When K2Tl3InBr6 in C2 (+1% biaxial strain in the (001) plane) is calculated with PET-OMAD-S (machine-learned potential), the cell volume per atom is 35.2 Å³/atom.
We ran HSE06 hybrid DFT on ordered Ga0.5Sc0.5N in C2/m and found that its cell volume per atom is 10.4 Å³/atom.
When LiNbO3-type magnesium titanate is calculated with GGA-PBEsol, the cell volume per atom is 10.2 Å³/atom. When MgTiO3 (R-3) is measured, the volume is 10.25 Å³/atom (diffraction).
We ran PET-OMat-S (machine-learned potential) on Cu2SiSe3 in Cc and found that its cell volume per atom is 21.3 Å³/atom.
We ran MS2 on Zr3PtCu2Al3 in P-62m and found that its cell volume per atom is 16.8 Å³/atom.
When Zr4CoPd in I422 is calculated with HSE06 hybrid DFT, the cell volume per atom is 19.1 Å³/atom.
When YAgSSe in Cmm2 (+1.5% uniaxial strain along [010]) is calculated with PET-OMat-S (machine-learned potential), the cell volume per atom is 23.5 Å³/atom.
When ordered In0.75Al0.25P0.75Sb0.25 in Cm is calculated with PET-OMat-S+D3(BJ) (machine-learned potential), the cell volume per atom is 26.1 Å³/atom.
We ran GGA-PBEsol on calcium indate in Cmcm and found that its cell volume per atom is 12.6 Å³/atom.
When NbZnIn2 in P4/mmm is calculated with r2SCAN+SOC, the cell volume per atom is 18.8 Å³/atom.
We ran DFT-LDA on TiGeO4 in I-4m2 (-2% biaxial strain in the (001) plane) and found that its cell volume per atom is 10.8 Å³/atom.
We ran mBEEF on Ca2NI in P63/mmc and found that its cell volume per atom is 23.4 Å³/atom.
When LaScCuSi2 in I-4m2 is calculated with r2SCAN meta-GGA, the cell volume per atom is 19.9 Å³/atom.
When HfTa2Nb3C6 in P4/mmm is calculated with PET-MAD-S 1.6 (machine-learned potential), the cell volume per atom is 11.4 Å³/atom.
We ran DFT-LDA on Ta4CoSi in I422 (+1.6% uniaxial strain along [110]) and found that its cell volume per atom is 15.3 Å³/atom.
We ran PET-OMat-S (machine-learned potential) on KCdCl2Br in P4/mmm and found that its cell volume per atom is 30.8 Å³/atom.
When V5Mo3 in P4/mmm is calculated with HSE06 hybrid DFT, the cell volume per atom is 13.8 Å³/atom.
When La2Pb2S3OCl2 in Pm is calculated with MACE-MPA-0 (machine-learned potential), the cell volume per atom is 32.3 Å³/atom.
We ran GGA-PBEsol on NbRh in Pm-3m and found that its cell volume per atom is 15.7 Å³/atom. Experimentally, NbRh (P4/mmm) has a volume of 15.38 Å³/atom (diffraction).
We ran GFN1-xTB (tight binding) on Be3ZnSe4 in P-43m (at 10 GPa) and found that its cell volume per atom is 16.8 Å³/atom.
We ran DFT-LDA on Ti3S2Se4 in P3m1 (+1% biaxial strain in the (0001) plane) and found that its cell volume per atom is 19.3 Å³/atom.
We ran r2SCAN+D3(BJ)-ATM on GaAlTe2Se in Cc and found that its cell volume per atom is 29.8 Å³/atom.
When Zr3C2P in P63/mmc is calculated with PET-MAD-S 1.6 (machine-learned potential), the cell volume per atom is 14.9 Å³/atom.
We ran r2SCAN+rVV10 on RuPd5 in P-62m and found that its cell volume per atom is 14.5 Å³/atom.
When SnGe2Te3 in Cm is calculated with HSE06 hybrid DFT, the cell volume per atom is 29.6 Å³/atom.
When I2Br in C2 is calculated with DFT-LDA (remark: doubtful: it relaxed to a cell whose proportions differ from the given one's by over 8%), the cell volume per atom is 35.7 Å³/atom.
When Nb2Fe in P-3m1 (at 2.5 GPa) is calculated with GGA-PBEsol, the cell volume per atom is 14.7 Å³/atom.
We ran GGA-PBEsol on dititanium nitride in Cmcm and found that its cell volume per atom is 11.9 Å³/atom. Experiment gives Ti2N (I41/amd) a volume of 12.58 Å³/atom (diffraction).
When ordered Mg0.6Hg0.4Se0.6Te0.4 in Cm is calculated with HISS+SOC, the cell volume per atom is 29.6 Å³/atom.
When zincblende boron arsenide is calculated with GFN1-xTB (tight binding), the cell volume per atom is 13.1 Å³/atom. Experimentally, it has a volume of 13.63 Å³/atom (diffraction).
We ran HSE06 hybrid DFT on MgMo2O4 in Fd-3m (at 9 GPa) and found that its cell volume per atom is 10.5 Å³/atom.
We ran SCAN on LaRuIrP2 in I-4m2 and found that its cell volume per atom is 17.7 Å³/atom.